Computed values

formula & space group & case & theory & remark & result & measured \\
\hline
Mg$_{3}$SnSe$_{4}$ (magnesium tin selenide) & P4/mmm, No. 123 & fixed Mg$_{3}$SnS$_{4}$ cell & PET-OMat-S (machine-learned potential) & - & lowest zone-center optical phonon frequency (negative if imaginary) 42.55 1/cm & - \\
Sn$_{7}$Si$_{5}$C$_{2}$ & R3m, No. 160 & - & SevenNet-l3i5 (machine-learned potential) & doubtful: it relaxed to a cell whose proportions differ from the given one's by over 8% & volume per atom 21.3 A^3/atom & - \\
InGa$_{3}$AsSb$_{3}$ & P3m1, No. 156 & - & DFT (r2SCAN) & - & volume per atom 28.9 A^3/atom & - \\
Ca-Mg-Cu compound CaMg$_{2}$Cu$_{4}$ & I4/mmm, No. 139 & - & DFT-PBEsol & - & heat of formation -0.05 eV atom⁻¹ & - \\
V-Mo compound V$_{5}$Mo$_{3}$ & Cmmm, No. 65 & - & SevenNet-0 (machine-learned potential) & doubtful: it relaxed to a cell whose proportions differ from the given one's by over 8%; without LO-TO splitting & highest phonon wavenumber at q = 0 (without LO–TO splitting) 259 1/cm & - \\
RbMgAs (rubidium magnesium arsenide) & P4/nmm, No. 129 & fixed RbMgP cell & CAM-B3LYP & - & theoretical bandgap 4.66 eV & - \\
CdAlSbSe & R3m, No. 160 & (0001)-plane biaxial strain: -3%, cell clamped out of plane & CAM-B3LYP & without LO-TO splitting & highest phonon wavenumber at q = 0 (without LO–TO splitting) 366 1/cm & - \\
MnSe (manganese selenide) & R$\bar{3}$m, No. 166 & - & DFT (r2SCAN) & - & volume per atom 19.9 A^3/atom & MnSe (P63mc): volume = 24.70 Å³/atom (diffraction) \\